DFT results

Task: estimate the TM result for the (11-20) surface of CsAuF6 (space group R-3m) (16.1 Å film) (remark: doubtful: it includes the strain energy of another functional's geometry).
Answer: E$_{surf}$ 0.1 J/m²

Q: What does BLYP give for the (001) surface plane of Al2 Au1 Cu3 (space group No. 141) (23.0 Å thick)?
A: The theoretical energy gap is 0.0 eV.

Task: estimate the hybrid DFT (HSE06) result for Mo substituting for Zr (next to 6 Au and 4 Pt) in Zr2PtAu3 (space group P4mm) (1 in 8) (remark: doubtful: it includes the strain energy of another functional's geometry).
Answer: ΔE$_{sub}$ 3.5 eV

Task: estimate the r2SCAN+SOC result for Ca substituting for Y (18-fold site) in Au1 B1 Pd3 Y1 (space group No. 191) (site fraction 1/6).
Answer: average DOS within approximately ±0.4 eV of the Fermi level 0.352 states/eV per atom

Task: estimate the HSE12 result for the (001) surface plane of Cl2 H2 Mg1 O1 (space group No. 62) (11.3 Å thick).
Answer: theoretical direct band gap 4.167 eV

Task: estimate the DFT (r2SCAN) result for Al2 B3 In3 P8 (space group No. 16).
Answer: hole effective mass (harmonic mean over directions) 0.261 m0

Task: estimate the DFT-PBEsol result for I6 Rb2 Re1 (space group No. 225) (remark: not the ground state).
Answer: hole effective mass (harmonic mean over directions) 1.832 m0, shear modulus (VRH average) 5.79 GPa, E$_{VRH}$ 14.98 GPa, elastic stiffness coefficient c$_{11}$ 17.10 GPa, elastic stiffness coefficient c$_{12}$ 9.66 GPa and elastic stiffness coefficient c$_{44}$ 7.78 GPa

Task: estimate the PBEsol+SOC result for inverse Heusler Fe$_{2}$CoAl.
Answer: magnetization M 1.2 μB/atom

Q: What does HSE12 give for the (100) surface plane of Pd5 Sn1 (space group No. 12) (12.4 Å thick)?
A: The theoretical energy gap is 0.0 eV.

Task: estimate the DFT-PBEsol result for the (100) surface plane of Cu5 Ge1 Pt4 (space group No. 2) (8.5 Å thick).
Answer: E$_{surf}$ 1.9 J/m²

Q: What does PET-OMAD-S (machine-learned potential) give for Ba1 Cu1 Zn2 (space group No. 166)?
A: The B$_{0}$ is 47 GPa.

Task: estimate the SCAN+rVV10 result for In2 Te1 (space group No. 63).
Answer: average DOS within approximately ±0.2 eV of the Fermi level 0.371 states/eV per atom

Task: estimate the TPSS result for Sc1 Ta4 V7 (space group No. 35) (near configuration) (remark: doubtful: the average over energy may be far from the value at the Fermi level itself, and can even change the other way).
Answer: average DOS within approximately ±0.4 eV of the Fermi level 1.340 states/eV per atom

In experiments on Au1 La1 (Pnma), a = 7.605 Å (single crystal, 295 K, single-crystal X-ray diffraction, on the paper's own axes).
Task: estimate the DFT (r2SCAN) result for Au1 La1 (space group No. 62).
Answer: a 7.629 Å, cell length b 4.872 Å, c-axis lattice parameter 5.939 Å, calculated density 10.11 g/cm³, mean NN distance 3.120 Å and minimum interatomic distance 3.090 Å

In the lab, Ga0.75Al0.25N (alloy, amorphous) shows an optical gap of 4.1 eV (film, from transmission cutoff near 300 nm, UV-visible transmission).
Task: estimate the hybrid DFT (HSE06) result for a neutral interstitial O atom in ordered Ga$_{0.75}$Al$_{0.25}$N (space group No. 42) (32-atom supercell).
Answer: theoretical widest DOS gap near the Fermi level E$_{F}$ 3.286 eV and theoretical E$_{LUMO}$ − E$_{HOMO}$ 3.286 eV

Task: estimate the DFT-PBEsol result for a neutral vacancy on the O sublattice in C3 O1 Zr4 (space group No. 65) (32-atom supercell).
Answer: average DOS within approximately ±0.4 eV of the Fermi level 0.259 states/eV per atom